Simulation summary

In experiments on YNbO4 (C2/c), the volume is 12.22 Å³/atom (diffraction).
Q: What does r²SCAN+rVV10 give for tetragonal YNbO4 (space group I41/a)?
A: The cell volume per atom is 12.2 Å³ per atom.